Computed values

1. NaHSe (sodium hydroselenide) in P21/m: HSE06 hybrid DFT computed Eg (direct) 3.514 eV, Voigt–Reuss–Hill shear modulus 7.21 GPa, Hill-averaged Young's modulus 19.10 GPa, Hill-averaged Poisson ratio 0.324, longitudinal sound velocity vl (polycrystalline) 3.090 km s⁻¹, transverse acoustic velocity vT in polycrystalline form 1.578 km s⁻¹
2. ordered W0.75Mo0.25S2 in Imm2: rev-vdW-DF2 (remark: doubtful) electron effective mass 0.58 m_e
3. Mn-Co-Sn compound Mn3Co4Sn2 in P-3m1: HSE06 hybrid DFT magnetic moment per atom 2.1 μ_B/atom
4. Y-Co-Zn compound Y4Co3Zn in Pmm2, +0.5% isotropic strain within the (010) plane: DFT (PBEsol) N(E) within ~0.2 eV of EF 1.037 states/eV per atom, spin polarization ratio near the Fermi energy -23.37 %, max. atomic spin moment ms 0.757 Bohr magnetons, E_strain 0.205 meV/atom, mean in-plane stress σ∥ (positive = tensile) 0.387 GPa
5. Sr2NiTaO6 in Fm-3m: WC (remark: doubtful: it includes the strain energy of another functional's geometry) formation energy -2.6 eV/atom
6. rubidium radium fluoride RbRaF6 in P-3: HSE06 hybrid DFT computed band gap Eg 0.0 eV
7. MgIn2Te4 (magnesium indium telluride) in Ama2: DFT (PBEsol) bulk elastic modulus 24 GPa
8. NiGaGe2O6 in R3: PBEsol+DMFT computed band gap Eg 0.0 eV
9. hafnium tantalum molybdenum germanide Hf2TaMoGe2 in Pmc21: OFR2 (remark: doubtful: it includes the strain energy of another functional's geometry) formation energy -0.6 eV/atom
10. tungsten hafnium oxide WHfO4 in P213: r2SCAN meta-GGA N(E) within ~0.4 eV of EF 0.347 states/eV per atom
11. Si (elemental silicon) in P43212: DFT (PBEsol) mean atomic volume 18 Å^3/atom [experiment: Si (Fd-3m): volume = 20.02 Å³/atom (diffraction)]
12. sodium barium mercury antimonide NaBaHgSb in F-43m: DFT (PBEsol) formation energy -0.7 eV/atom
13. Ta-W compound TaW3 in Immm: r2SCAN meta-GGA N(E) within ~0.2 eV of EF 0.350 states/eV per atom, ⟨vF⟩ 7.958 10⁵ m/s
14. Ni7PtAl4 in Pm: r2SCAN meta-GGA mean atomic volume 12 Å^3/atom
15. Ni-Cu compound Ni2Cu5 in C2/c: EAM (force field) Voigt–Reuss–Hill shear modulus 55.98 GPa, Hill-averaged Young's modulus 147.7 GPa, Hill-averaged Poisson ratio 0.319, longitudinal sound velocity vl (polycrystalline) 4.897 km s⁻¹, transverse acoustic velocity vT in polycrystalline form 2.525 km s⁻¹, θD^el 370.2 K
16. ordered In0.625Ga0.375P in C2/m: r2SCAN meta-GGA N(E) within ~0.4 eV of EF 0.430 states/eV per atom
17. NbMoS4 in R3m, at 1.5 GPa: GFN1-xTB (tight binding) (remark: doubtful: the average over energy may be far from the value at the Fermi level itself, and can even change the other way) N(E) within ~0.2 eV of EF 0.736 states/eV per atom
18. BaSrPt2Al3 in Cm: r2SCAN meta-GGA cell parameter a 11.88 angstrom, length of lattice vector b 4.203 angstrom, length of lattice vector c 7.706 angstrom, mass density 7.110 g/cm3, avg. NN distance rNN 2.752 angstrom, conventional-cell β 122.3 deg
19. magnesium scandium manganese sulfide Mg2Sc3MnS8 in R-3m, external pressure of 3 GPa: rMS-RPBEl magnetic moment per atom 0.3 μ_B/atom
20. titanium vanadium tin sulfide TiVSn2S8 in P2/m: HSE06+D3(BJ) magnetic moment per atom 0.1 μ_B/atom
21. Ca-Ag-In compound Ca3Ag4In2 in C2/m: SevenNet-l3i5 (machine-learned potential) (remark: without LO-TO splitting) highest optical phonon frequency at Γ 172 cm⁻¹
22. Mn-Fe-Pd compound MnFe5Pd2 in I4/mmm: PET-OMat-S (machine-learned potential) elastic stiffness constant C44 61.53 GPa, Hill-averaged Poisson ratio 0.357, longitudinal sound velocity vl (polycrystalline) 3.757 km s⁻¹, transverse acoustic velocity vT in polycrystalline form 1.771 km s⁻¹, θD^el 252.2 K
23. SnF2 in P4/nmm: r2SCAN meta-GGA computed Eg (direct) 3.283 eV
24. Ag-Cu-In compound Ag2CuIn2 in C2/m, +1.5% isotropic strain within the (010) plane: DFT (PBEsol) N(E) within ~0.2 eV of EF 0.297 states/eV per atom, E_strain 3.211 meV/atom, mean in-plane stress σ∥ (positive = tensile) 1.823 GPa